Computed values

At the r²SCAN level, Zr3Au2In (P4/mmm) (+2% uniaxial strain along [001]) shows an avg. transverse strain ε$_{T}$ of -0.942 %.
According to r²SCAN, Al$_{2}$Mo$_{4}$Nb$_{3}$ (P$\bar{3}$m1, trigonal) has a cell length a of 4.534 Å, a c-axis lattice parameter of 8.274 Å, a theoretical density of 8.078 g/cm^3, a mean NN distance of 2.645 Å, a shortest center-to-vertex distance in the Nb coordination polyhedron of 2.659 Å and a first-shell Nb bond distance (max.) of 3.229 Å.
At the GGA-PBEsol level, BiNbO4 (P2/c) shows a direction-averaged hole mass m$_{h}$ (harmonic mean) of 0.887 m_0.
At the BLYP level, GaNiPt$_{4}$ (Cmmm, orthorhombic) (ferromagnetic order) shows a magnetic moment per atom of 0.1 μB per atom.
According to N12, Pb$_{2}$S$_{3}$SeSn$_{2}$ (Cmmm, orthorhombic) has an average volume per atom of 26 Å³ per atom.
According to r²SCAN, Ag$_{2}$NiSn (P3m1, trigonal) has a formation enthalpy of 0.2 eV per atom.
According to HSE, AlCaInSe$_{4}$ (I$\bar{4}$, tetragonal) ((100) in-plane biaxial strain of -1%) has an average volume per atom of 30 Å³ per atom.
At the GGA-PBEsol level, CuO$_{6}$TaV (P$\bar{1}$, triclinic) (P$\bar{1}$ configuration, 67% heteroatomic pairs) (remark: not the ground state) shows a calculated bandgap of 0.0 eV.
According to r²SCAN, VMo2 (P21/m) has a theoretical density of 9.041 g/cm^3, a mean NN distance of 2.604 Å, a cell length a of 2.712 Å, a b-axis length of 4.376 Å, a c-axis lattice parameter of 7.517 Å and a conventional unit cell angle β of 90.42 °.
According to LAK, Fe$_{6}$GeO$_{8}$ (Fm$\bar{3}$m, cubic) (under 6 GPa) has a density of states within about 0.4 eV of the Fermi energy of 0.618 states/eV per atom, a spin polarization P close to the Fermi level of -28.51 % and a largest on-site spin moment of 2.788 Bohr magnetons.
According to MGGAC, FeGa$_{5}$Os$_{4}$ (P4/mmm, tetragonal) has a magnetic moment per atom of 0.3 μB per atom.
At the BEEF-vdW level, Co$_{2}$Ir$_{3}$W (C2/m, monoclinic) shows a magnetic moment per atom of 0.4 μB per atom.
At the GGA-PBEsol level, L21 Co$_{2}$MnSn ((111) in-plane biaxial strain of +0.5%) shows a density of states within about 0.2 eV of the Fermi energy of 0.335 states/eV per atom, a Fermi-surface average of v$_{F}$ of 5.252 10⁵ m/s, a spin polarization P close to the Fermi level of 80.58 %, a largest on-site spin moment of 3.153 Bohr magnetons, an energy relative to the unstrained structure of 0.798 meV per atom and a mean in-plane stress σ$_{∥}$ (positive = tensile) of 1.949 GPa. Experiment gives unstrained Co2MnSn (L2_1, Fm-3m) an ordered moment of 3.6 μB (for Mn).
At the BEEF-vdW level, HgMg$_{2}$Se$_{4}$Zn (Cm, monoclinic) (uniaxial strain ε = -2% along [100]) shows an energy relative to the unstrained structure of 2.031 meV per atom and a uniaxial stress σ (positive in tension) of -1.158 GPa.
At the GGA-PBEsol level, CoFeMn$_{4}$ (P2$_{1}$/m, monoclinic) (keeping the FeCoNi$_{4}$ lattice) (remark: doubtful) shows a density of states within about 0.4 eV of the Fermi energy of 1.232 states/eV per atom, a spin polarization P close to the Fermi level of 9.24 % and a largest on-site spin moment of 1.517 Bohr magnetons.
According to DFT-LDA, FeI$_{4}$ (I$\bar{4}$2m, tetragonal) has a density of states within about 0.2 eV of the Fermi energy of 0.822 states/eV per atom, a spin polarization P close to the Fermi level of 48.84 % and a largest on-site spin moment of 2.971 Bohr magnetons.
At the HSE level, Ni$_{2}$PtRu$_{7}$ (P3m1, trigonal) shows a calculated bandgap of 0.0 eV.
According to HISS, NdSiO (C2/m) (remark: not the ground state) has a magnetic moment per atom of 0.0 μB per atom.
At the PBEsol+SOC level, copper(II) metavanadate (P$\bar{1}$, triclinic) (uniaxial strain ε = +2% along [001]) shows a largest on-site spin moment of 0.564 Bohr magnetons and a largest magnitude of the atomic orbital moment μ$_{L}$ of 0.046 Bohr magnetons. In the lab, CuV2O6 (P-1) shows an ordered moment of 0.72 μB (for Cu, assuming one of two possible magnetic structures, extrapolated to 0 K, by neutron diffraction, on a powder).
According to PET-OMat-S (machine-learned potential), B$_{8}$FeMn (P2/m, monoclinic) has a G$_{H}$ of 185.0 GPa, a Hill-averaged Young's modulus of 447.6 GPa, an isotropic Poisson ratio (VRH) of 0.210, a polycrystalline P-wave velocity of 10.52 km s⁻¹, a transverse elastic wave velocity in the polycrystal of 6.375 km s⁻¹ and a Θ$_{D}$ (elastic) of 1086 K.
According to HSE06+D3(BJ), C$_{8}$H$_{7}$NO$_{2}$ (P2$_{1}$, monoclinic) has a calculated bandgap of 3.4 eV.
According to r²SCAN, MgPb$_{2}$Sn$_{2}$Te$_{5}$ (R3m, rhombohedral) has an electron effective mass m* of 0.15 m_0.
At the r²SCAN level, AgGe$_{2}$Te$_{3}$ (C2/c, monoclinic) ((010) in-plane biaxial strain of -1%) shows a density of states within about 0.4 eV of the Fermi energy of 0.419 states/eV per atom, an energy relative to the unstrained structure of 1.791 meV per atom and a mean in-plane stress σ$_{∥}$ (positive = tensile) of -0.999 GPa.
According to WC, Co$_{3}$Mn$_{2}$NiPd$_{2}$ (P$\bar{4}$m2, tetragonal) has a density of states within about 0.2 eV of the Fermi energy of 1.576 states/eV per atom, a spin polarization P close to the Fermi level of -12.72 % and a largest on-site spin moment of 2.901 Bohr magnetons.
According to HSE, HfPdMnGa (F-43m) has an isotropic Poisson ratio (VRH) of 0.267, a polycrystalline P-wave velocity of 5.126 km s⁻¹, a transverse elastic wave velocity in the polycrystal of 2.889 km s⁻¹ and a Θ$_{D}$ (elastic) of 387.4 K.
At the GFN1-xTB (tight binding) level, CdPb$_{3}$Se$_{2}$Te$_{2}$ (R$\bar{3}$m, rhombohedral) shows a bulk modulus B of 72 GPa.
According to SevenNet-l3i5 (machine-learned potential), AgPdSb$_{4}$ (P4/mmm, tetragonal) has an elastic modulus C$_{11}$ of 45.04 GPa, an elastic modulus C$_{12}$ of 66.92 GPa, an elastic modulus C$_{13}$ of 45.03 GPa, an elastic modulus C$_{33}$ of 46.58 GPa and an elastic modulus C$_{44}$ of -33.19 GPa.
At the HSE level, Cu$_{4}$GeS$_{8}$SiZn$_{2}$ (C2, monoclinic) (+3% strain along [010], no Poisson relaxation) shows a calculated lowest direct bandgap of 2.235 eV.
At the PET-OMAD-S (machine-learned potential) level, AgAu$_{2}$Sn$_{4}$ (R$\bar{3}$m, rhombohedral) shows an average volume per atom of 23 Å³ per atom.
At the rVV10 level, BaVMnP2 (I-4m2) (remark: doubtful) shows an average volume per atom of 20 Å³ per atom.
According to HSE, AgHgInTe$_{3}$ (P1, triclinic) (Cm configuration, 71% heteroatomic pairs) has a calculated bandgap of 0.4 eV.
At the DFT-LDA level, C$_{16}$H$_{10}$ZnN$_{4}$O$_{2}$ (P$\bar{1}$, triclinic) (remark: doubtful: it includes the strain energy of another functional's geometry) shows a formation enthalpy of -0.2 eV per atom.